Computed values

KNa2BN2 in I4/mmm / r²SCAN / cell volume per atom: 15.2 A^3/atom
PbFCl-type BaBrF, spin polarization neglected / r2SCAN+rVV10 / cell volume per atom: 25.0 A^3/atom [lab value: BaBrF (P4/nmm): volume 25.20 Å³/atom (diffraction)]
B2 CdO / HSE / cell volume per atom: 12.0 A^3/atom [lab value: CdO (Fm-3m): volume 12.94 Å³/atom (diffraction)]
Ba2Ru7O18 in P-1, #2 / r2SCAN+U / cell volume per atom: 12.2 A^3/atom
CuMg2InS4 in Pmn21, #31 / r²SCAN / cell volume per atom: 22.0 A^3/atom
wadeite-type K2TiSi3O9 / r2SCAN+rVV10 / cell volume per atom: 13.0 A^3/atom [lab value: volume 13.16 Å³/atom (diffraction)]
Nb3Se2 in I4/mmm, #139 / r2SCAN+rVV10 / cell volume per atom: 19.6 A^3/atom
NiBe in Pm-3m, #221 / r²SCAN / cell volume per atom: 8.7 A^3/atom
CsTi4S8 in R-3m / r²SCAN / cell volume per atom: 27.3 A^3/atom
La2ZrN3 in Immm / r²SCAN / cell volume per atom: 15.9 A^3/atom
Y3Ir7B2 in R-3m / r²SCAN / cell volume per atom: 15.7 A^3/atom
ilmenite-type ZnSiO3 / HSE / cell volume per atom: 9.0 A^3/atom [lab value: ZnSiO3 (C2/c): volume 11.05 Å³/atom (diffraction)]
La3NiIr2 in Cmcm, #63 / r²SCAN / cell volume per atom: 23.7 A^3/atom
PrPt3Cu2 in P6/mmm, #191 / r²SCAN / cell volume per atom: 17.2 A^3/atom
Rh7Ir3 in C2/m, #12 / GGA-PBEsol / cell volume per atom: 13.7 A^3/atom
Pb2P2Se6 in P21/c / r2SCAN+rVV10 / cell volume per atom: 26.0 A^3/atom
Ta3Te2 in I4/mmm, #139 / r2SCAN+rVV10 / cell volume per atom: 22.4 A^3/atom
Mo2RuB2 in P4/mnc, #128 / r²SCAN / cell volume per atom: 11.0 A^3/atom
CsCr3O8 in Pnma / r2SCAN+U / cell volume per atom: 15.5 A^3/atom [lab value: volume 15.12 Å³/atom (diffraction)]
SrMg4Ga2 in Cmmm / r²SCAN / cell volume per atom: 23.7 A^3/atom
Fe3Pd5 in Cmmm, #65 / r²SCAN / cell volume per atom: 14.1 A^3/atom
Cu2HfGa in Fm-3m, #225 / r2SCAN+rVV10 / cell volume per atom: 14.3 A^3/atom
AsSeS5 in P1, #1 / r2SCAN+rVV10 / cell volume per atom: 28.1 A^3/atom
tetragonal NaTaO3 / r²SCAN / cell volume per atom: 11.9 A^3/atom [lab value: NaTaO3 (Pnma): volume 11.74 Å³/atom (diffraction)]